With r2SCAN, we obtain for TaVO5 [P21/m] a volume of 12.9 Å³ per atom. In the lab, TaVO5 (Pnma) shows a volume of 16.19 Å³/atom (diffraction). Calculations on HgF2 [Fm-3m] with LDA yield a shear modulus (Hill average) of 19.48 GPa, a Young's modulus (Hill average) of 55.43 GPa, an elastic constant C11 of 172.3 GPa, an elastic constant C12 of 92.77 GPa and an elastic constant C44 of 11.55 GPa.